Computed values

- Ti7Cu3Al4 (space group P4mm), Nb substituting for Ti (site 3 of 7), 7.14% Nb: DFT-PBEsol density of states within about 0.4 eV of the Fermi level 0.928 states/eV per atom
- CrBr2 (space group P42/mnm), (001) surface, 9.4 Å film: r²SCAN+rVV10 electron affinity 4.8 eV
- Zn$_{8}$PdCa$_{3}$ (space group #12), (100)-oriented surface, 8.7 Å film: optB88-vdW work function 2.6 eV
- CuSnSbSe3 (space group P21/m): DFT-HSE06 calculated band gap 0.7 eV
- PdTlF$_{3}$ (space group #221), In substituting for Tl (In$_\text{Tl}$), 1 in 8: rev-vdW-DF2 (remark: doubtful: it includes the strain energy of another functional's geometry) substitution energy 0.4 eV
- Ni$_{4}$Ca$_{7}$Sr (space group #1): vdW-DF-cx (remark: doubtful: it includes the strain energy of another functional's geometry) energy of mixing from Ca2Ni and Sr2Ni in the C2/m structure 0.390 meV/atom
- Mn$_{3}$C$_{2}$ (space group #167): DFT-PBEsol calculated band gap 0.0 eV
- Zn3V2O8 (space group Cmce), Te substituting for Zn (site 1 of 2), 1 in 6: DFT-r2SCAN net spin moment of the cell 2 μB, largest spin moment on one atom 0.765 μB
- Bi$_{2}$Pb$_{2}$S$_{3}$Po$_{2}$ (space group #164), neutral native Po interstitial (Po$_\text{i}$), 36-atom cell, from the pure elements: rVV10 formation energy 2.1 eV
- MoTaSe$_{4}$ (space group #8): r²SCAN+SOC (remark: doubtful: it includes the strain energy of another functional's geometry) formation energy -0.8 eV per atom
- GaPdSc (space group #187), (11$\bar{2}$0)-oriented surface, 6.5 Å film: DFT-r2SCAN density of states within about 0.2 eV of the Fermi level 0.826 states/eV per atom
- Al$_{3}$LaO$_{6}$ (space group #15), Sr substituting for La (Sr$_\text{La}$), 1 in 4: AM05 net spin moment of the cell 0.998 μB, largest spin moment on one atom 0.328 μB
- Al$_{2}$SrS$_{4}$ (space group #97): DFT (LDA) shear modulus (Hill average) 30.08 GPa, Young's modulus (Hill average) 74.91 GPa, elastic constant C11 79.10 GPa, elastic constant C12 27.04 GPa, elastic constant C13 25.40 GPa, elastic constant C33 138.8 GPa
- Mg$_{4}$SeTe$_{3}$ (space group #160), As substituting for Se (As$_\text{Se}$), 1 in 4: DFT-HSE06 (remark: doubtful: it includes the strain energy of another functional's geometry) substitution energy 2.8 eV
- Ga$_{4}$Ca (space group #139): DFT-r2SCAN (remark: doubtful: two programs disagree under PBEsol) lattice constant c 10.65 Å; vs experimental value: a = 4.365, c = 10.65 Å (BaAl4 type)
- ZrMgN$_{2}$, slab cut parallel to the (001) plane, about 11 Å thick ({11-20} on the underlying hexagonal axes), with Ca for the outermost Mg: DFT-PBEsol mean distance to the nearest neighbour 2.086 Å, height between the outermost atoms 9.650 Å, distance from a replaced site to the nearest atom of the rest of the film 2.275 Å
- Ag4CuIn (space group Cm), neutral H interstitial, 36-atom cell, from the pure elements: vdW-DF2 (remark: doubtful: it includes the strain energy of another functional's geometry) formation energy 0.9 eV
- ZnCo$_{2}$Sc$_{2}$ (space group #71), (100)-oriented surface, 11.8 Å film: DFT-r2SCAN density of states within about 0.2 eV of the Fermi level 0.694 states/eV per atom
- Sr6ZrO8 (space group Fm-3m): DFT-HSE06 lattice constant a 10.15 Å
- RuMoGe (space group #187), (11$\bar{2}$0)-oriented surface, 8.4 Å film: MACE-MPA-0 (machine-learned potential) surface energy 2.1 J/m²
- KRbC$_{2}$ (space group #62), (010)-oriented surface, 14.3 Å film: DFT-HSE06 ionization energy 4.3 eV
- Mg4Rh2AuCu (space group R-3m), neutral Au vacancy, 32-atom cell, from the pure elements: optB86b-vdW (remark: doubtful: it includes the strain energy of another functional's geometry) formation energy 1.5 eV
- BiSn$_{2}$Cu$_{3}$ (space group #194), (10$\bar{1}$0)-oriented surface, 10.9 Å film: DFT-HSE06 (remark: doubtful) density of states within about 0.2 eV of the Fermi level 0.303 states/eV per atom
- Pd$_{4}$Mo (space group #166), (10$\bar{1}$1)-oriented surface, 4.7 Å film: DFT-r2SCAN calculated band gap 0.0 eV
- LaCO (space group #12), (010)-oriented surface, 7.9 Å film: DFT-PBEsol mean distance to the nearest neighbour 1.937 Å, distance between the film's outermost nuclei 6.023 Å, shortest distance between two atoms 1.261 Å
- Mo$_{2}$Nb$_{2}$S$_{3}$Se$_{5}$ (space group #156), Te substituting for Se (Te$_\text{Se}$) (site 2 of 5), 1 in 15: BEEF-vdW density of states within about 0.4 eV of the Fermi level 0.447 states/eV per atom
- Mn2CrCGe (space group I4/mcm): DFT-PBEsol (remark: doubtful) magnetic moment 0.3 μB per atom
- Mo$_{2}$W$_{2}$Nb$_{3}$ (space group #166), (10$\bar{1}$1)-oriented surface, 7.7 Å film: optPBE-vdW density of states within about 0.2 eV of the Fermi level 0.898 states/eV per atom
- Zn$_{2}$Pt$_{2}$Ti (space group #12), (100)-oriented surface, 9.2 Å film: HSEsol calculated band gap 0.0 eV
- TaPt2Ni (space group Pmmn), Ti substituting for Ta, 1 in 8: r²SCAN+SOC density of states within about 0.4 eV of the Fermi level 0.554 states/eV per atom
- TiWO$_{4}$ (space group #18), (100)-oriented surface, 9.3 Å film: HSEsol (remark: doubtful: it includes the strain energy of another functional's geometry) surface energy 0.9 J/m²
- tetradymite-type Sb$_{2}$SeTe$_{2}$, S substituting for Te (S$_\text{Te}$), 1 in 14: HSE12s calculated widest gap near the Fermi level 0.389 eV, calculated gap between filled and empty levels 0.389 eV; vs experimental value: undoped Sb2SeTe2 (R-3m): band gap 0.34 eV (296 K, optical transmission)